{"formula": "trigonal ReSSe", "sg": "P-3m1", "xc": "optB88-vdW", "mean atomic volume [Å3/atom]": 19.5}
{"formula": "Ba2Mn2Sb2O", "sg": "P63/mmc", "case": "+1% biaxial strain in the (0001) plane", "xc": "AM05", "total magnetic moment per atom [Bohr magnetons per atom]": 1.37}
{"formula": "tetragonal SnSF2", "sg": "P4/mmm", "xc": "PET-OMAD-S (machine-learned potential)", "C44 [GPa]": 21.51, "Hill-averaged Poisson ratio": 0.260, "longitudinal sound velocity vl (polycrystalline) [km s⁻¹]": 5.371, "isotropic aggregate VS [km s⁻¹]": 3.058, "Debye temperature from elastic wave velocities [K]": 367.4}
{"formula": "orthorhombic Cs4Si3S3", "sg": "Fmm2", "xc": "DFT (PBEsol)", "mean atomic volume [Å3/atom]": 34.3}
{"formula": "2H-LiNbS2", "observed": "volume = 15.49 Å³/atom (diffraction)", "xc": "DFT (PBEsol)", "mean atomic volume [Å3/atom]": 15.4}
{"formula": "orthorhombic In4PAs2Sb", "sg": "Pmm2", "case": "under biaxial strain of -1.2% in the (001) plane", "xc": "DFT (PBEsol)", "energy relative to the unstrained structure [meV per atom]": 1.934, "average in-plane stress (tensile positive) [GPa]": -0.893}
{"formula": "rhombohedral LaErPAs", "sg": "R3m", "case": "+1.5% strain applied along the [0001] axis", "xc": "DFT (PBE)", "mean Fermi speed [10⁵ m/s]": 1.207, "highest spin magnetic moment among all atomic sites [μB]": 2.725, "energy relative to the unstrained structure [meV per atom]": 1.434, "axial stress under uniaxial loading (tensile positive) [GPa]": 1.173}
{"formula": "trigonal W2Mo2SeTe7", "sg": "P3m1", "xc": "rev-vdW-DF2", "unit cell dimension a [Å]": 3.504, "c-axis lattice parameter [Å]": 27.95, "mass density [g/cm^3]": 8.557, "mean nearest-neighbour distance [Å]": 2.704}
{"formula": "monoclinic Hf5ZrN6", "sg": "P2/m", "case": "-0.5% strain applied along the [010] axis", "xc": "DFT-LDA", "density of electronic states g(E) within roughly 0.4 eV on either side of the Fermi level [states/eV per atom]": 0.288}
{"formula": "rhombohedral HfTi4N5", "sg": "R-3m", "xc": "DFT (PBE)", "bulk modulus B0 [GPa]": 267}
{"formula": "trigonal Ga7AlP8", "sg": "P3m1", "case": "under biaxial strain of -1% in the (0001) plane", "xc": "revPBE", "electron effective mass [m0]": 0.33}
{"formula": "pyrite-type ZnSe2", "sg": "Pa-3", "xc": "DFT (PBEsol)", "arithmetic mean of the Voigt and Reuss shear moduli [GPa]": 30.11, "VRH-averaged elastic modulus E [GPa]": 78.73, "C11 [GPa]": 95.59, "C12 [GPa]": 54.47, "C44 [GPa]": 38.88}
{"formula": "orthorhombic V2WGe6", "sg": "C222", "xc": "PET-MAD-S 1.6 (machine-learned potential)", "mean atomic volume [Å3/atom]": 14.5}
{"formula": "tetragonal ThRu2Ge2", "sg": "I4/mmm", "case": "+1.6% strain applied along the [110] axis", "xc": "rev-vdW-DF2", "density of electronic states g(E) within roughly 0.2 eV on either side of the Fermi level [states/eV per atom]": 0.471}
{"formula": "HfTi2NiSi4", "sg": "Pm", "xc": "DFT (PBE)", "density of electronic states g(E) within roughly 0.2 eV on either side of the Fermi level [states/eV per atom]": 0.516}
{"formula": "hexagonal Ti6AlSiC4", "sg": "P-6m2", "observed": "Ti3Si0.5Al0.5C2 (alloy, P63/mmc): density = 4.35 g/cm³ (polycrystal, 298 K)", "xc": "DFT (PBEsol)", "unit cell dimension a [Å]": 3.048, "c-axis lattice parameter [Å]": 18.01, "mass density [g/cm^3]": 4.473, "mean nearest-neighbour distance [Å]": 2.201}